Simulation summary

1. hexagonal Fe$_2$Pd$_7$ in P-62m, at the lattice parameters of Fe$_2$Ni$_7$: r2SCAN meta-GGA electronic density of states near the Fermi level (within about 0.2 eV) 0.479 states/eV per atom, spin polarisation near the Fermi level -35.12 %, largest single-site spin moment (m$_{max}$) 3.051 μB
2. orthorhombic ZrTa$_4$Mo in Amm2, ε$_{biax}$ = -1.5% in the (010) plane: r2SCAN meta-GGA electronic density of states near the Fermi level (within about 0.2 eV) 1.282 states/eV per atom, energy relative to the unstrained structure 5.872 meV atom⁻¹, average in-plane normal stress (+ tensile, − compressive) -3.371 GPa
3. tetragonal Mg$_3$HfAu$_4$ in P4/mmm: r2SCAN meta-GGA electronic density of states near the Fermi level (within about 0.2 eV) 0.441 states/eV per atom, shear modulus (VRH average) 28.60 GPa, polycrystalline Young's modulus (Hill) 78.21 GPa, second-order elastic constant C$_{11}$ 106.9 GPa, second-order elastic constant C$_{12}$ 96.61 GPa, second-order elastic constant C$_{13}$ 87.06 GPa
4. tetragonal ZrIr$_2$Au in P4/mmm, +2% uniaxial deformation along [001]: v2-sregTM electronic density of states near the Fermi level (within about 0.2 eV) 0.786 states/eV per atom, mean Fermi speed 3.242 10⁵ m/s
5. Mn5Cr in Cmmm: r2SCAN meta-GGA electronic density of states near the Fermi level (within about 0.2 eV) 1.360 states/eV per atom
6. Mo2STe3 in Pm: r2SCAN+rVV10 electronic density of states near the Fermi level (within about 0.2 eV) 0.261 states/eV per atom
7. Ce-Cu-Pb compound CeCu2Pb2 in I4/mmm, #139: MS1 (remark: doubtful: the cells may be in different spin or electronic states, so their differences needn't come from the stated change) electronic density of states near the Fermi level (within about 0.2 eV) 0.494 states/eV per atom
8. orthorhombic TiTaRe$_2$Mo$_2$ in Imm2, at 5 GPa: MS-PBEl electronic density of states near the Fermi level (within about 0.2 eV) 1.062 states/eV per atom
9. tetragonal CuCdGe$_2$As$_4$ in I-4, ε$_{biax}$ = -2.4% in the (001) plane: HSE06 hybrid DFT (remark: doubtful: the average over energy may be far from the value at the Fermi level itself, and can even change the other way) electronic density of states near the Fermi level (within about 0.2 eV) 0.349 states/eV per atom
10. LaZrAgN in Cmcm: r2SCAN meta-GGA electronic density of states near the Fermi level (within about 0.2 eV) 0.532 states/eV per atom
11. tetragonal FeCoPd$_6$ in P4/mmm, ε$_{biax}$ = -2.25% in the (001) plane: GGA-PBEsol electronic density of states near the Fermi level (within about 0.2 eV) 1.291 states/eV per atom, spin polarisation near the Fermi level -63.24 %, largest single-site spin moment (m$_{max}$) 3.178 μB, magnetocrystalline anisotropy energy E$_{MCA}$ (positive favors an easy axis) 0.011 meV atom⁻¹, magnetocrystalline anisotropy constant K (K > 0 for an easy axis) 0.126 MJ/m³, m$_L$ (most magnetic element) 0.074 μB
12. CaMn2O3 in Cmmm: r2SCAN meta-GGA electronic density of states near the Fermi level (within about 0.2 eV) 0.251 states/eV per atom, spin polarisation near the Fermi level 14.71 %, largest single-site spin moment (m$_{max}$) 3.379 μB
13. hexagonal CaIn$_2$ in P6$_3$/mmc, ε$_{biax}$ = +4.5% in the (11-20) plane: PBEsol+SOC electronic density of states near the Fermi level (within about 0.2 eV) 0.202 states/eV per atom
14. tetragonal CaAu$_2$Sn$_7$ in I4/mmm: GGA-PBEsol electronic density of states near the Fermi level (within about 0.2 eV) 0.492 states/eV per atom
15. cubic PuSi$_3$ in Pm-3m: PBEsol+SOC (remark: not the ground state; doubtful) electronic density of states near the Fermi level (within about 0.2 eV) 1.190 states/eV per atom, largest single-site spin moment (m$_{max}$) 3.257 μB, largest absolute orbital contribution to an atom's magnetic moment 1.597 μB
16. TiGa7 in Fm-3m: r2SCAN meta-GGA electronic density of states near the Fermi level (within about 0.2 eV) 0.497 states/eV per atom
17. hexagonal MnPdP in P-62m, ++− spin pattern: GGA-PBEsol electronic density of states near the Fermi level (within about 0.2 eV) 0.629 states/eV per atom, spin polarisation near the Fermi level -5.77 %, largest single-site spin moment (m$_{max}$) 2.966 μB, energy difference ΔE with respect to the FM-initialised solution 18.84 meV per Mn atom
18. FeCo2Al in P4/mmm: rMS-RPBEl electronic density of states near the Fermi level (within about 0.2 eV) 0.252 states/eV per atom, mean Fermi speed 5.351 10⁵ m/s, spin polarisation near the Fermi level 58.08 %, largest single-site spin moment (m$_{max}$) 2.797 μB [lab value: CoFe0.5Al0.5 (Pm-3m): ordered moment 2.68 μB (film, 10 nm, for Fe, 300 K, XMCD sum rules)]
19. ZrTe in P-6m2, -2.4% uniaxial strain along [11-20]: GGA-PBEsol electronic density of states near the Fermi level (within about 0.2 eV) 0.142 states/eV per atom, energy relative to the unstrained structure 4.383 meV atom⁻¹, longitudinal stress in uniaxial tension (+) or compression (−) -2.641 GPa
20. tetragonal WRu$_3$CoSi$_5$ in P4mm: mBEEF electronic density of states near the Fermi level (within about 0.2 eV) 0.461 states/eV per atom
21. rhombohedral TiHfN$_2$ in R-3m, at 6 GPa: GGA-PBEsol electronic density of states near the Fermi level (within about 0.2 eV) 0.377 states/eV per atom, mean Fermi speed 6.840 10⁵ m/s
22. tetragonal Pt$_3$Ag$_2$Cu$_2$ in I4mm: r2SCAN meta-GGA electronic density of states near the Fermi level (within about 0.2 eV) 0.581 states/eV per atom
23. Pd5Al in P4/mmm: BEEF-vdW electronic density of states near the Fermi level (within about 0.2 eV) 1.144 states/eV per atom
24. monoclinic Hf$_5$Se$_3$S in Cm, at the lattice parameters of Ti$_5$Se$_3$S: optPBE-vdW electronic density of states near the Fermi level (within about 0.2 eV) 0.477 states/eV per atom
25. orthorhombic PuPd in Pnma: BEEF-vdW electronic density of states near the Fermi level (within about 0.2 eV) 3.619 states/eV per atom, spin polarisation near the Fermi level 90.01 %, largest single-site spin moment (m$_{max}$) 5.422 μB
26. rhombohedral Sc$_4$AuAg$_2$Cd in R-3m, +2% uniaxial deformation along [0001]: GGA-PBEsol electronic density of states near the Fermi level (within about 0.2 eV) 0.897 states/eV per atom, energy relative to the unstrained structure 3.355 meV atom⁻¹, longitudinal stress in uniaxial tension (+) or compression (−) 2.575 GPa
27. cubic WP in Fm-3m: r2SCAN meta-GGA electronic density of states near the Fermi level (within about 0.2 eV) 0.975 states/eV per atom, mean Fermi speed 5.832 10⁵ m/s, relative energy E$_{rel}$ (reference: Pnma structure) 827.3 meV atom⁻¹
28. tetragonal Rh$_2$CoGe in I4/mmm, at the lattice parameters of Rh$_2$CoSn: GGA-PBEsol electronic density of states near the Fermi level (within about 0.2 eV) 1.143 states/eV per atom, mean Fermi speed 2.451 10⁵ m/s, spin polarisation near the Fermi level -52.22 %, largest single-site spin moment (m$_{max}$) 1.786 μB, magnetocrystalline anisotropy energy E$_{MCA}$ (positive favors an easy axis) -0.168 meV atom⁻¹, magnetocrystalline anisotropy constant K (K > 0 for an easy axis) -1.893 MJ/m³
29. tetragonal Zr$_3$Te$_2$ in I4/mmm: rev-vdW-DF2 electronic density of states near the Fermi level (within about 0.2 eV) 0.624 states/eV per atom, shear modulus (VRH average) 37.81 GPa, polycrystalline Young's modulus (Hill) 91.12 GPa, second-order elastic constant C$_{11}$ 136.2 GPa, second-order elastic constant C$_{12}$ 70.03 GPa, second-order elastic constant C$_{13}$ 20.80 GPa
30. orthorhombic Fe$_3$Ir in Immm: r2SCAN meta-GGA electronic density of states near the Fermi level (within about 0.2 eV) 0.405 states/eV per atom, mean Fermi speed 4.962 10⁵ m/s, spin polarisation near the Fermi level -14.29 %, largest single-site spin moment (m$_{max}$) 2.954 μB
31. MnAu4In3 in I4/mmm: OFR2 electronic density of states near the Fermi level (within about 0.2 eV) 0.355 states/eV per atom, spin polarisation near the Fermi level -22.87 %, largest single-site spin moment (m$_{max}$) 3.967 μB
32. orthorhombic VRuCoNi in Pmmm: GGA-PBEsol electronic density of states near the Fermi level (within about 0.2 eV) 0.942 states/eV per atom, mean Fermi speed 2.804 10⁵ m/s, spin polarisation near the Fermi level 5.40 %, largest single-site spin moment (m$_{max}$) 0.577 μB, magnetocrystalline anisotropy energy E$_{MCA}$ (positive favors an easy axis) -0.005 meV atom⁻¹, magnetocrystalline anisotropy constant K (K > 0 for an easy axis) -0.072 MJ/m³